## AlVO<sub>2</sub>Se<sub>2</sub> in No. 187
DFT-LDA results
remark: doubtful
density of electronic states g(E) within roughly 0.2 eV on either side of the Fermi level: 0.573 states/eV per atom
spin polarization near the Fermi level: -20.16 %

## perovskite-type Sc<sub>3</sub>InB, at 3 GPa
CHGNet 0.3.0 (machine-learned potential) results
volume: 19.5 Å^3/atom
expt.: Sc3InB (Pm-3m) at ambient pressure: volume = 18.96 Å³/atom (diffraction)

## Nb<sub>2</sub>CS<sub>2</sub>, 2D slab, +1% uniaxial strain along a shortest lattice vector
r2SCAN meta-GGA results
calculated VBM–CBM gap: 0.00 eV

## ordered InSe<sub>0.875</sub>S<sub>0.125</sub> in No. 8
MACE-MPA-0+D3(BJ) (machine-learned potential) results
lowest Γ-point phonon frequency excluding acoustic modes (imaginary reported as negative): 17.37 cm-1

## Mg2Pt in P6222, -2% biaxial strain in the (10-10) plane
DFT (PBEsol) results
volume: 18.1 Å^3/atom

## Ge<sub>3</sub>N<sub>4</sub> in No. 220
SevenNet-l3i5 (machine-learned potential) results
volume: 11.6 Å^3/atom

## ordered In<sub>0.5</sub>Al<sub>1.5</sub>O<sub>3</sub> in No. 8
DFT (PBE) results
CBM effective mass: 0.31 m0

## Cd<sub>3</sub>SSe<sub>2</sub> in No. 9
SevenNet-0 (machine-learned potential) results
heat of formation: -0.63 eV/atom

## AsAlO<sub>3</sub> in No. 160
DFT (PBE) results
volume: 11.7 Å^3/atom

## ordered ZnS<sub>0.5</sub>Se<sub>0.5</sub> in No. 156, +2.25% biaxial strain in the (0001) plane
r2SCAN meta-GGA results
calculated smallest valence-to-conduction band gap at the same k-point: 2.038 eV

## TaSbMo2O11 in R3m
PBE+D3(BJ) results
hole effective mass m<sub>h</sub>* harmonically averaged over directions: 2.485 m0

## Fe2Ir3B in P4332
DFT (PBE) results
net magnetization: 1.15 Bohr magnetons per atom

## ordered MgSn<sub>0.5</sub>Si<sub>0.5</sub>O<sub>3</sub> in No. 146, +2.25% biaxial strain in the (10-10) plane
rigid-ion Morse (force field) results
energy relative to the unstrained structure: 8.475 meV per atom
avg. in-plane stress (+ = tension): 5.438 GPa

## CrMnSe<sub>2</sub> in No. 164
DFT (PBE) results
remark: not the ground state
calculated VBM–CBM gap: 0.00 eV

## Ge4Si3C in Cm, -3.6% biaxial strain in the (001) plane, other dimensions held
GFN1-xTB (tight binding) results
density of electronic states g(E) within roughly 0.2 eV on either side of the Fermi level: 0.186 states/eV per atom
energy relative to the unstrained structure: 32.52 meV per atom
avg. in-plane stress (+ = tension): -7.463 GPa

## YZrNO<sub>2</sub> in No. 51
r2SCAN meta-GGA results
density: 5.385 g/cm³
nearest-neighbor distance averaged over all atoms: 2.098 Å
length of lattice vector a: 5.973 Å
lattice constant b: 3.874 Å
cell parameter along the c axis: 6.027 Å
mean first-shell distance ⟨R⟩ for the Y site: 2.179 Å

## TiTaCoAl<sub>3</sub> in No. 38
DFT (PBE) results
net magnetization: 0.13 Bohr magnetons per atom

## GaSn<sub>2</sub> in No. 225
DFT (PBEsol) results
density: 6.510 g/cm³
nearest-neighbor distance averaged over all atoms: 2.941 Å
length of lattice vector a: 6.793 Å
average distance from the Ga site to its 8 nearest neighbors: 2.941 Å

## Mn<sub>3</sub>Co in No. 123, +2% biaxial strain in the (001) plane
DFT (PBE) results
remark: doubtful
density of electronic states g(E) within roughly 0.2 eV on either side of the Fermi level: 0.925 states/eV per atom
average Fermi velocity: 2.178 10⁵ m/s
spin polarization near the Fermi level: 62.42 %
maximum site-projected spin moment: 2.858 μB
energy relative to the unstrained structure: 7.138 meV per atom
avg. in-plane stress (+ = tension): 5.021 GPa

## ordered PdNi<sub>3</sub>Ge<sub>0.5</sub>Si<sub>3.5</sub> in No. 6, -0.75% uniaxial strain along [010]
MACE-MPA-0 (machine-learned potential) results
energy relative to the unstrained structure: 0.142 meV per atom
axial stress under uniaxial loading (tensile positive): -0.460 GPa

## PbCdSSe in No. 160
DFT (PBEsol) results
heat of formation: -0.51 eV/atom

## TiNbO<sub>4</sub> in No. 31
DFT (PBE) results
length of lattice vector a: 2.976 Å
lattice constant b: 9.566 Å
cell parameter along the c axis: 4.785 Å
density: 4.991 g/cm³
nearest-neighbor distance averaged over all atoms: 1.988 Å
d<sub>min</sub>(Nb–any atom): 1.990 Å

## Pb<sub>2</sub>CdSeTe<sub>2</sub> in No. 107, +1% biaxial strain in the (001) plane
PET-MAD-S 1.6 (machine-learned potential) results
energy relative to the unstrained structure: 1.909 meV per atom
avg. in-plane stress (+ = tension): 0.945 GPa

## Ag<sub>2</sub>Cu<sub>3</sub>InSn<sub>2</sub> in No. 6, at 3 GPa
r2SCAN meta-GGA results
volume: 17.4 Å^3/atom

## HfSnSSe<sub>3</sub>, 2D slab, +1.5% biaxial strain in its plane
DFT (PBEsol) results
calculated VBM–CBM gap: 0.00 eV

## Cu<sub>2</sub>InScO<sub>4</sub> in No. 164, +1.5% biaxial strain in the (11-20) plane
DFT (PBE) results
CBM effective mass: 0.47 m0

## hexagonal InGaO<sub>3</sub> in No. 194, +2% biaxial strain in the (0001) plane
DFT-LDA results
CBM effective mass: 0.18 m0

## SnGeSi2O8 in Pm
DFT (PBEsol) results
volume: 9.3 Å^3/atom

## Fe in No. 225
DFT (PBEsol) results
bulk elastic modulus: 317 GPa
expt.: Fe (body-centered cubic, Im-3m): bulk modulus = 166.4 GPa (ultrasonic)

## ordered Hf<sub>0.875</sub>Zr<sub>0.125</sub>N in No. 187
MACE-MPA-0 (machine-learned potential) results
heat of formation: -1.77 eV/atom

## BN in No. 42, at 1 GPa
DFT-LDA results
volume: 8.5 Å^3/atom
expt.: BN (F-43m) at ambient pressure: volume = 5.91 Å³/atom (diffraction)

## ZnPtF<sub>6</sub> in No. 148, -1% uniaxial strain along [11-20]
r2SCAN meta-GGA results
remark: doubtful: the differences between the cells may be largely numerical noise or rounding
calculated VBM–CBM gap: 2.69 eV